DFT-HSE06 predicts that trigonal MgZr$_2$Br$_6$ [P$\bar{3}$m1] has a calculated bandgap energy of 1.37 eV.

DFT (LDA) gives cubic ZrPt$_3$ (compare: structure) a V$_0$ (LDA) of 15.66 Å³ per atom and a formation energy in the local density approximation of -1.074 eV/atom. Measurements on it find a volume of 15.88 Å³/atom (diffraction). Measurements on ZrPt3 (P63/mmc) find a formation enthalpy of -552 kJ/mol (298 K).

DFT-r2SCAN gives triclinic LiB$_2$O$_3$ [P$\bar{1}$] a cell volume per atom of 9.9 Å³ per atom.

DFT-r2SCAN predicts that monoclinic Ga$_2$Si$_2$O$_7$ [C2/m] has a ρ of 4.47 g/cm^3, an energy above the convex hull of competing phases of 60 meV atom⁻¹ and a cohesive energy of 5.71 eV/atom.

optB86b-vdW predicts that monoclinic La$_2$Lu$_2$TeSe$_5$ [Cm] has an E$_{form}$ of -1.90 eV/atom.

DFT-r2SCAN gives monoclinic SnWO$_4$ [C2/c] a cell volume per atom of 14.9 Å³ per atom. Measurements on SnWO4 (Pnna) find a volume of 13.65 Å³/atom (diffraction).

r2SCAN+U predicts that monoclinic Pb$_2$VTcO$_6$ [C2/m] has a cell volume per atom of 12.2 Å³ per atom.

r2SCAN+rVV10 predicts that monoclinic NiPS$_3$ [C2/m] has a calculated direct band gap of 1.67 eV. As measured, it has a band gap of 1.8 eV (monoclinic layered, single crystal, spectroscopic ellipsometry).

r2SCAN+rVV10 predicts that RbRhSn3 [P63/mmc] has a cell volume per atom of 25.4 Å³ per atom.

DFT-r2SCAN predicts that rock salt-derived Mg$_2$NbN$_3$ [C2/m] has a cell volume per atom of 10.4 Å³ per atom.

DFT-r2SCAN predicts that orthorhombic Fe$_2$GeS$_4$ [Pmn2$_1$] has a ρ of 3.50 g/cm^3, an energy above the convex hull of competing phases of 28 meV atom⁻¹ and a cohesive energy of 4.05 eV/atom.

vdW-DF-cx predicts that CuI [P3m1] has a cell volume per atom of 26.3 Å³ per atom. Measurements on CuI (F-43m) find a volume of 29.08 Å³/atom (diffraction).

DFT-HSE06 gives monoclinic Cs$_2$RaCaI$_6$ [P2$_1$/c] a calculated direct band gap of 4.99 eV.

r2SCAN+rVV10 predicts that rhombohedral RbLuS$_2$ [R$\bar{3}$m] has an E$_{form}$ of -2.13 eV/atom.

r2SCAN+rVV10 gives orthorhombic BaYAgTe$_3$ [Cmcm] a calculated direct band gap of 1.33 eV.

r2SCAN+rVV10 predicts that tetragonal TiCl$_2$F [P4$_2$/mmc] has a ρ of 2.83 g/cm^3 and a cohesive energy of 4.65 eV/atom.

PBEsol+U+V (U and V by linear response) predicts that hexagonal CrWCl$_6$ [P$\bar{6}$2m] (element: W) has a highest PBEsol+U+V on-site magnetic moment of 2.83 Bohr magnetons.

DFT-r2SCAN predicts that monoclinic NaPbCu$_2$F$_7$ [Cc] has a maximum atomic magnetic moment μ$_{max}$ of 0.76 Bohr magnetons, a magnetization of 0.00 T and a lowest energy among non-FM spin configurations, referenced to FM of -12 meV per magnetic atom.

DFT-r2SCAN predicts that hexagonal HfNi$_3$H$_4$ [P6$_3$mc] has a magnetic moment of 0.00 μB per atom.

DFT-HSE06 predicts that monoclinic CsAu$_5$Te$_3$ [P2$_1$/m] has a calculated bandgap energy of 0.99 eV.

DFT-r2SCAN gives MnP-type RhAs a ρ of 9.46 g/cm^3, an energy above the convex hull of competing phases of 23 meV atom⁻¹, a cohesive energy of 4.68 eV/atom and a DOS(E$_F$) of 0.43 per eV per atom. As measured, it has a density of 9.72 g/cm³ (cherepanovite).

r2SCAN+rVV10, harmonic predicts that monoclinic PdCl$_2$ [C2/m] has a minimum optical phonon frequency at q = 0 (r2SCAN, imaginary given as negative) of 66 cm⁻¹, an ω$_{max}$(Γ) (r2SCAN, no LO-TO splitting) of 326 cm⁻¹, a lowest phonon frequency at cell-doubling wave vectors from r2SCAN (negative values denote imaginary modes) of -17 cm⁻¹, a max. imag. phonon freq. (r2SCAN, listed as negative, 0 if none) of -17 cm⁻¹ and an ω$_{max}$ (r2SCAN) of 358 cm⁻¹.

DFT-PBE gives cubic Zr$_3$InN [Pm$\bar{3}$m] a magnetic moment of 0.00 μB per atom.

DFT-HSE06 predicts that RaCdSnTe4 [I-4] has a calculated bandgap energy of 1.16 eV.

DFT-HSE06 predicts that orthorhombic LiBiO$_2$ [Ibam] has a calculated bandgap energy of 3.30 eV.

r2SCAN+U gives monoclinic Ba$_2$CoSi$_2$O$_7$ a cell volume per atom of 15.0 Å³ per atom. When it is measured, the volume is 14.91 Å³/atom (diffraction).

r2SCAN+rVV10 predicts that trigonal CaPdCl$_6$ [P$\bar{3}$1c] has a ρ of 2.89 g/cm^3, an energy above the convex hull of competing phases of -5 meV atom⁻¹ and a cohesive energy of 3.23 eV/atom.

r2SCAN+rVV10 predicts that triclinic Li$_3$Ti$_3$Cl$_{14}$ [P1] has a calculated bandgap energy of 0.39 eV.

DFT-r2SCAN gives Co2AlSi [Fm-3m] a calculated bandgap energy of 0.00 eV.

DFT-r2SCAN predicts that monoclinic LiBPO$_4$F [Cc] has a cell volume per atom of 11.0 Å³ per atom.

DFT-r2SCAN gives Lu2CuPS2 [C2/m] a G of 50 GPa and an E-modulus of 123 GPa.

DFT-PBE predicts that tetragonal Ti$_2$VH$_6$ [I4/mmm] has a G of 40 GPa and an E-modulus of 110 GPa.